DFT results

- Ta3YLa2O12 in C2/c: r²SCAN atomic volume 13.3 Å3/atom
- ZnNaGe in P4/nmm: r²SCAN atomic volume 20.1 Å3/atom
- CoTiGe in F-43m: r²SCAN atomic volume 14.8 Å3/atom
- TiLa2N3 in C2/c: r²SCAN atomic volume 16.1 Å3/atom
- CrTlTeO6 in P-31c: r²SCAN atomic volume 12.1 Å3/atom
- Pr2VO8As in I-4m2: r²SCAN atomic volume 14.7 Å3/atom
- Pd3NiSi4 in P21/m: r²SCAN atomic volume 14.1 Å3/atom
- Sc3Ti3N5 in C2/m: r²SCAN atomic volume 11.3 Å3/atom
- Lu2Ge2O7 in P41212: r²SCAN atomic volume 12.6 Å3/atom [measured: volume 12.57 Å³/atom (diffraction)]
- RuLa32Sb23 in I-4: GGA-PBEsol atomic volume 31.1 Å3/atom
- Ga2Os in Fddd: HSE atomic volume 14.1 Å3/atom
- Ti2CdN in P63/mmc: r²SCAN atomic volume 14.2 Å3/atom
- AlLiC in P4/nmm: r²SCAN atomic volume 10.9 Å3/atom
- WV7Ta7ZrO40 in P1: r²SCANh atomic volume 16.2 Å3/atom
- ZnBeCu7Pt16Lu7 in Imm2: r²SCAN atomic volume 15.7 Å3/atom
- Hf20Zn19N40 in Cm: r²SCAN atomic volume 12.2 Å3/atom
- In3Al3SiS8 in C2: r²SCAN+rVV10 atomic volume 23.6 Å3/atom
- H3P5O9 in P-1, spin-unpolarized: r²SCAN atomic volume 16.3 Å3/atom
- praseodymium monoxide in Fm-3m: r²SCAN atomic volume 16.4 Å3/atom
- CaSr2O3 in P-3m1: r²SCAN+rVV10 atomic volume 15.8 Å3/atom
- Sn4ZrAl2O13 in P2/m: HSE atomic volume 11.7 Å3/atom
- Ti9Mg2N10 in P-3m1: r²SCAN atomic volume 10.1 Å3/atom
- Pt2Pd9Ge2Te4 in Fmm2: OFR2 atomic volume 18.4 Å3/atom
- HfSiAs in P4/nmm: r²SCAN atomic volume 17.7 Å3/atom
- Ta12C11Sb in P-3m1: r²SCAN atomic volume 11.9 Å3/atom
- orthorhombic magnesium silicon nitride: r²SCAN atomic volume 10.6 Å3/atom
- Th25LaBa5P32 in P2/m: r²SCAN atomic volume 27.1 Å3/atom
- germanium(IV) sulfide in I-42d: HSE atomic volume 24.7 Å3/atom [measured: volume 22.88 Å³/atom (diffraction)]
- K8HC13O(OH)7 in P-1: r²SCAN+rVV10 atomic volume 12.4 Å3/atom
- MnAg2TeO6 in P-31c: HSE06+D3 atomic volume 12.5 Å3/atom
- Sr2Ge5N8 in Pmn21: GGA-PBEsol atomic volume 13.9 Å3/atom
- K2ZrP2O8 in P-3: r²SCAN+rVV10 atomic volume 15.8 Å3/atom